{"formula": "MnP-type PtGe", "sg": "Pnma", "case": "(100) surface, 8.6 Å film", "xc": "PBE", "remark": "doubtful", "density of states within about 0.2 eV of the Fermi energy [states/eV per atom]": 0.412}
{"formula": "SnGe9", "sg": "R3m", "case": "neutral Sn-on-Ge antisite (site 3 of 9), 30-atom cell", "xc": "GFN1-xTB (tight binding)", "density of states within about 0.4 eV of the Fermi energy [states/eV per atom]": 0.077}
{"formula": "Fe", "case": "thin (0001)-oriented layer, about 10 Å thick, with Ni for the outermost Fe", "xc": "r²SCAN", "magnetic moment [μ_B/atom]": 1.91}
{"formula": "VSb2", "sg": "I4/mcm", "case": "(101) surface, 4.2 Å film", "xc": "r²SCAN", "remark": "doubtful: it includes the strain energy of another functional's geometry", "γ_surf [J/m2]": 0.80}
{"formula": "phenacite-type Ge3N4 (0001) surface", "case": "7.8 Å film", "xc": "HSE06@PBE", "calculated band gap E_g [eV]": 1.77}
{"formula": "B2 AlRu", "case": "Fe_Ru, 1 in 16", "xc": "PBEsol", "cell parameter a [Å]": 2.973, "average of the 8 shortest interatomic distances from the doping site [Å]": 2.610, "ΔV/V (per-atom volumes) [%]": -0.276}
{"formula": "CdHgZnS3", "sg": "Cm", "xc": "PBE", "remark": "doubtful", "⟨ε_∞⟩": 7.860, "n_avg (long-wavelength limit, mean over directions)": 2.804}
{"formula": "PbCl2-type BaCl2", "case": "neutral V_Cl (3-fold site), 24-atom cell, Cl-rich", "xc": "MACE-MPA-0 (machine-learned potential)", "E_f [eV]": 3.72}
{"formula": "rhombohedral SnCdGe2Te2", "sg": "R3m, #160", "case": "nanosheet, 2 layers", "xc": "PBE+D3(BJ)", "remark": "doubtful", "E_vac − E_F [eV]": 5.49}
{"formula": "In2PSb", "sg": "R3m", "xc": "PBE", "cell parameter a [Å]": 4.452, "unit-cell edge length c [Å]": 21.92, "calculated density [g/cc]": 5.062, "average nearest-neighbor distance [Å]": 2.660, "minimum atomic pair distance r_min [Å]": 2.583}
{"formula": "W2MoS4Se2", "sg": "Cm", "case": "neutral Se vacancy (next to 1 Mo and 2 W), 27-atom cell, from the pure elements", "xc": "LDA", "remark": "doubtful: it includes the strain energy of another functional's geometry", "E_f [eV]": 2.93}
{"formula": "NaBiTi2O6", "sg": "C2/m", "case": "F substituting for O (3-fold site), 1 in 18", "xc": "r²SCAN", "calculated largest energy gap near the Fermi level [eV]": 2.530, "calculated energy of the lowest unoccupied state relative to the highest occupied state [eV]": 0.677, "measured": "undoped Na0.5Bi0.5TiO3 (alloy, R3c): optical gap = 3.03 eV (ceramic, direct-gap Tauc extrapolation, UV-visible Tauc plot)"}
{"formula": "K2NiF4-type MnK2F4", "xc": "PBEsol", "cell parameter a [Å]": 4.166, "unit-cell edge length c [Å]": 13.09, "calculated density [g/cc]": 3.057, "average nearest-neighbor distance [Å]": 2.221, "minimum atomic pair distance r_min [Å]": 2.083, "measured": "a = 4.174, c = 13.272 Å (K2NiF4 type), density = 3 g/cm³ (K2NiF4 type, pycnometry)"}
{"formula": "2H-Si0.5Ge0.5 (10-10) surface", "case": "10.1 Å film, hydrogen-capped", "xc": "PBE", "remark": "doubtful: it includes the strain energy of another functional's geometry", "surface energy referenced to the bulk and molecular H2 [J/m2]": 0.206}
{"formula": "Au3NbSe2S2", "sg": "Cmm2", "xc": "PET-OMAD-S (machine-learned potential)", "compression modulus [GPa]": 38}
{"formula": "trigonal AlGa2P3", "sg": "P3m1, #156", "xc": "PBEsol", "calculated direct band gap [eV]": 1.884}
{"formula": "orthorhombic AlNaTe2", "sg": "Amm2, #38", "case": "Bi_Te (4-fold site), 1 in 18", "xc": "SevenNet-l3i5 (machine-learned potential)", "remark": "doubtful: it includes the strain energy of another functional's geometry", "substitutional energy [eV]": 1.03}
{"formula": "zincblende GaP (110) surface", "sg": "F-43m, #216", "case": "9.7 Å film", "xc": "PET-OMat-S+D3(BJ) (machine-learned potential)", "γ_surf [J/m2]": 1.03, "measured": "surface energy = 1.9 J/m² (zinc-blende, (110) face)"}
{"formula": "trigonal MnSiSb2 (11-20) surface", "sg": "P3m1, #156", "case": "4.0 Å film", "xc": "LDA", "γ_surf [J/m2]": 0.60}
{"formula": "MnP2SnSe4S2", "case": "nanosheet", "xc": "LDA", "magnetic moment [μ_B/atom]": 0.50}
{"formula": "monoclinic SnGe2N4", "sg": "Pm, #6", "case": "neutral V_Ge (site 4 of 4), 28-atom cell", "xc": "PBE", "avg. 1NN radial relaxation around the defect (+ outward, − inward) [Å]": 0.046, "maximum host-atom displacement [Å]": 0.469}
{"formula": "monoclinic NiCo4Si10", "sg": "C2/m, #12", "case": "neutral V_Si (site 3 of 5), 45-atom cell, from the pure elements", "xc": "r²SCAN", "E_f [eV]": 2.29}
{"formula": "beta-Si3N4", "sg": "P63/m, #176", "xc": "r²SCAN", "remark": "doubtful: it includes the strain energy of another functional's geometry", "E_form [eV atom⁻¹]": -1.33, "measured": "formation enthalpy = -828 kJ/mol (powder, 298.15 K, fluorine combustion calorimetry)"}
{"formula": "rhombohedral WZrLi2O6", "sg": "R3, #146", "case": "Nb_W, 1 in 4", "xc": "PBEsol", "cell parameter a [Å]": 5.177, "unit-cell edge length c [Å]": 13.94, "average of the 6 shortest interatomic distances from the doping site [Å]": 1.984, "ΔV/V (per-atom volumes) [%]": 0.624}